Q: What does AK13 give for Cu2ZnSnSe4 [Fmm2]?
A: The strong-absorption onset (α = 10 μm⁻¹) is 1.186 eV, the R(589 nm) is 25.38 %, the n at 589 nm is 2.679, the extinction coefficient k at 589 nm is 0.908, the n at 193 nm is 2.287 and the extinction coefficient k at 193 nm is 1.482.

Task: estimate the r2SCAN meta-GGA result for ordered ZnAs0.25P1.75 [P1].
Answer: strong-absorption onset (α = 10 μm⁻¹) 2.469 eV, R(589 nm) 32.81 %, n at 589 nm 3.677, extinction coefficient k at 589 nm 0.125, n at 193 nm 1.861 and extinction coefficient k at 193 nm 2.654

Q: What does rev-vdW-DF2 give for V2SeS3H2 [Pm]?
A: The strong-absorption onset (α = 10 μm⁻¹) is 1.852 eV, the R(589 nm) is 51.22 %, the n at 589 nm is 5.709, the extinction coefficient k at 589 nm is 1.342, the n at 193 nm is 0.943 and the extinction coefficient k at 193 nm is 1.899.

Task: estimate the DFT (PBEsol) result for I substituting for Cl (site 1 of 2) in Cs2NiBrCl5 [I4mm] (5% I).
Answer: strong-absorption onset (α = 10 μm⁻¹) 1.060 eV, extinction coefficient k at 589 nm 0.465, n at 193 nm 2.121 and extinction coefficient k at 193 nm 0.104

Task: estimate the r2SCAN meta-GGA result for TeSeO4 [Ima2].
Answer: strong-absorption onset (α = 10 μm⁻¹) 3.480 eV, R(589 nm) 14.94 %, n at 589 nm 2.260, extinction coefficient k at 589 nm 0.000, n at 193 nm 2.033 and extinction coefficient k at 193 nm 1.081

Task: estimate the HSE06 hybrid DFT result for CaP [P-62m].
Answer: strong-absorption onset (α = 10 μm⁻¹) 2.453 eV, R(589 nm) 26.60 %, n at 589 nm 3.128, extinction coefficient k at 589 nm 0.082, n at 193 nm 1.679 and extinction coefficient k at 193 nm 2.116

Q: What does r2SCAN meta-GGA give for Cu2HgGeTeS3 [Cm]?
A: The strong-absorption onset (α = 10 μm⁻¹) is 1.520 eV, the R(589 nm) is 32.39 %, the n at 589 nm is 3.212, the extinction coefficient k at 589 nm is 1.123, the n at 193 nm is 2.080 and the extinction coefficient k at 193 nm is 1.632.

Task: estimate the TPSS result for Sc2VAsO8 [I-4m2].
Answer: strong-absorption onset (α = 10 μm⁻¹) 3.658 eV, R(589 nm) 15.98 %, n at 589 nm 2.332, extinction coefficient k at 589 nm 0.000, n at 193 nm 2.392 and extinction coefficient k at 193 nm 1.554

Task: estimate the HSE06 hybrid DFT result for ScNbO4 [I41/a].
Answer: strong-absorption onset (α = 10 μm⁻¹) 5.358 eV, R(589 nm) 14.79 %, n at 589 nm 2.250, extinction coefficient k at 589 nm 0.000, n at 193 nm 2.822 and extinction coefficient k at 193 nm 0.990

Q: What does DFT (PBEsol) give for Cs2LiSb [Cmcm]?
A: The strong-absorption onset (α = 10 μm⁻¹) is 1.709 eV, the R(589 nm) is 37.56 %, the n at 589 nm is 3.409, the extinction coefficient k at 589 nm is 1.549, the n at 193 nm is 0.992 and the extinction coefficient k at 193 nm is 0.878.

Task: estimate the HSE06 hybrid DFT result for CsTlK2S2 [Pmn2_1].
Answer: strong-absorption onset (α = 10 μm⁻¹) 3.026 eV, R(589 nm) 16.09 %, n at 589 nm 2.340, extinction coefficient k at 589 nm 0.000, n at 193 nm 1.293 and extinction coefficient k at 193 nm 1.212

Q: What does HSE06 hybrid DFT give for ordered Cu2Zn0.5Cd0.5GeS2Te2 [P1]?
A: The strong-absorption onset (α = 10 μm⁻¹) is 1.786 eV, the R(589 nm) is 32.64 %, the n at 589 nm is 3.451, the extinction coefficient k at 589 nm is 0.825, the n at 193 nm is 2.122 and the extinction coefficient k at 193 nm is 1.891.

Q: What does HSE06+D3 give for LaBiO2IBr [Imm2]?
A: The strong-absorption onset (α = 10 μm⁻¹) is 4.174 eV, the R(589 nm) is 15.59 %, the n at 589 nm is 2.305, the extinction coefficient k at 589 nm is 0.000, the n at 193 nm is 2.354 and the extinction coefficient k at 193 nm is 1.321.

Q: What does r2SCAN meta-GGA give for K2Li2TiS4 [P1]?
A: The strong-absorption onset (α = 10 μm⁻¹) is 2.792 eV, the R(589 nm) is 16.77 %, the n at 589 nm is 2.373, the extinction coefficient k at 589 nm is 0.165, the n at 193 nm is 1.896 and the extinction coefficient k at 193 nm is 1.117.

Q: What does HSE06 hybrid DFT give for Mo3SiGe5 [C2]?
A: The strong-absorption onset (α = 10 μm⁻¹) is 1.230 eV, the R(589 nm) is 56.24 %, the n at 589 nm is 5.457, the extinction coefficient k at 589 nm is 2.862, the n at 193 nm is 2.708 and the extinction coefficient k at 193 nm is 3.587.

Experimentally, SiO2 (quartz, P3121) has a refractive index of 1.553 (at 589.3 nm, 293 K).
Task: estimate the DFT (PBEsol) result for SiO2 [P1].
Answer: strong-absorption onset (α = 10 μm⁻¹) 7.693 eV, R(589 nm) 3.707 %, n at 589 nm 1.477, extinction coefficient k at 589 nm 0.000, n at 193 nm 1.650 and extinction coefficient k at 193 nm 0.005

Task: estimate the HSE06 hybrid DFT result for Bi2OS2 [Cmc21].
Answer: strong-absorption onset (α = 10 μm⁻¹) 2.736 eV, R(589 nm) 31.84 %, n at 589 nm 3.590, extinction coefficient k at 589 nm 0.000, n at 193 nm 1.354 and extinction coefficient k at 193 nm 2.122

Q: What does GW (G0W0 from r2SCAN) give for LaCuS2 [R-3m]?
A: The strong-absorption onset (α = 10 μm⁻¹) is 3.420 eV, the R(589 nm) is 17.54 %, the n at 589 nm is 2.441, the extinction coefficient k at 589 nm is 0.000, the n at 193 nm is 2.380 and the extinction coefficient k at 193 nm is 1.495.

Task: estimate the LC-ωPBE result for Mg2NH [Fd-3m].
Answer: strong-absorption onset (α = 10 μm⁻¹) 8.332 eV, R(589 nm) 7.989 %, n at 589 nm 1.788, extinction coefficient k at 589 nm 0.000, n at 193 nm 2.026 and extinction coefficient k at 193 nm 0.000

Task: estimate the DFT (PBEsol) result for Ti4Pt4AlInSb2 [I-4].
Answer: strong-absorption onset (α = 10 μm⁻¹) 1.396 eV, R(589 nm) 56.87 %, n at 589 nm 4.327, extinction coefficient k at 589 nm 3.428, n at 193 nm 1.565 and extinction coefficient k at 193 nm 2.219

Task: estimate the r2SCAN meta-GGA result for Mo substituting for W (site 1 of 2) in Mn3WO6 [R-3] (1 in 4) (remark: not the ground state).
Answer: strong-absorption onset (α = 10 μm⁻¹) 1.076 eV, R(589 nm) 19.96 %, n at 589 nm 2.033, extinction coefficient k at 589 nm 0.980, n at 193 nm 2.098 and extinction coefficient k at 193 nm 0.954

Measurements on BAs (F-43m) find a refractive index of 3.04 (at 908 nm, Fabry-Perot interference).
Task: estimate the r2SCAN meta-GGA result for cubic BAs [F-43m].
Answer: strong-absorption onset (α = 10 μm⁻¹) 3.502 eV, R(589 nm) 28.08 %, n at 589 nm 3.255, extinction coefficient k at 589 nm 0.000, n at 193 nm 2.349 and extinction coefficient k at 193 nm 3.718

Task: estimate the DD-RSH-CAM result for SrO2 [Pnma].
Answer: strong-absorption onset (α = 10 μm⁻¹) 7.817 eV, R(589 nm) 5.003 %, n at 589 nm 1.576, extinction coefficient k at 589 nm 0.000, n at 193 nm 1.694 and extinction coefficient k at 193 nm 0.000

Q: What does TM give for Si4AsN3O2 [P1]?
A: The strong-absorption onset (α = 10 μm⁻¹) is 4.150 eV, the R(589 nm) is 14.88 %, the n at 589 nm is 2.256, the extinction coefficient k at 589 nm is 0.000, the n at 193 nm is 2.295 and the extinction coefficient k at 193 nm is 1.205.